First-principles data

Formula; Space group; System; Method; Remark; Result; lab value
Ti4AuZn intermetallic; P4/mmm; -; PBEsol; -; bulk modulus 136 GPa; -
Mg2Pb2SeTe3; P-4m2; -; HSE06; -; volume 38.6 Å³/atom; -
MgCd2HgS4 (magnesium cadmium mercury sulfide); I-42m; +0.5% (001) biaxial strain; HSE06; -; computed smallest direct gap 2.147 eV; -
Cs2SeCl4Br2; I4/mmm; +3% biaxial strain in the (001) plane; PBEsol; -; "energy relative to the unstrained cell 2.989 meV/atom; mean in-plane stress, positive in tension 0.481 GPa"; -
Ga4GeS2Si; I-4; -; MACE-MPA-0 (machine-learned potential); -; "transverse speed of sound in a polycrystal 2.470 km/s; elastic Debye temperature 292.5 K"; -
Mg2CuAu4 intermetallic; I4/mmm; -; r2SCAN+rVV10; -; energy of formation -0.31 eV/atom; -
AlB2Ga2Sb5; R3m; -; r²SCAN; without LO-TO splitting; top optical phonon 568 cm-1; -
HgZn3Se4 (mercury zinc selenide); Amm2; -; PBEsol; -; volume 23.9 Å³/atom; -
TaAu5 intermetallic; C2/m; +3% biaxial strain parallel to (001), zero out-of-plane strain; CHGNet 0.3.0 (machine-learned potential); doubtful: it relaxed to a cell whose proportions differ from the given one's by over 8%; "energy relative to the unstrained cell 12.57 meV/atom; mean in-plane stress, positive in tension 2.823 GPa"; -
MgSc2O (magnesium scandium oxide); R-3m; -; MS2; -; energy of formation -1.55 eV/atom; -
BGaP2; R3m; uniaxially strained by +1.5% along [1-100]; PET-MAD-S 1.6+D3(BJ) (machine-learned potential); -; volume 15.7 Å³/atom; -
LaFeGe3; I4mm; -; r²SCAN; -; volume 18.8 Å³/atom; volume 19.01 Å³/atom (295 K, diffraction)
AsN3Nb2Ta2; Pmm2; +1.6% (001) biaxial strain; PBEsol; doubtful: the gap is so narrow that the bands may be crossed or inverted; computed band gap 0.07 eV; -
Ca2MgS3 (calcium magnesium sulfide); P-3m1; -; GW (G₀W₀@r2SCAN); -; computed band gap 4.55 eV; -
NaRa2O6I; Fm-3m; -; r²SCAN; -; "lowest optical phonon at the zone centre (negative if imaginary) 87.67 cm⁻¹; mean electronic relative permittivity 3.402; long-wavelength refractive index (mean over directions) 1.845; birefringence (extraordinary less ordinary index) 0.000"; -
Sr2Ag3AuAl6 intermetallic; P-6m2; -; r²SCAN; -; volume 20.1 Å³/atom; -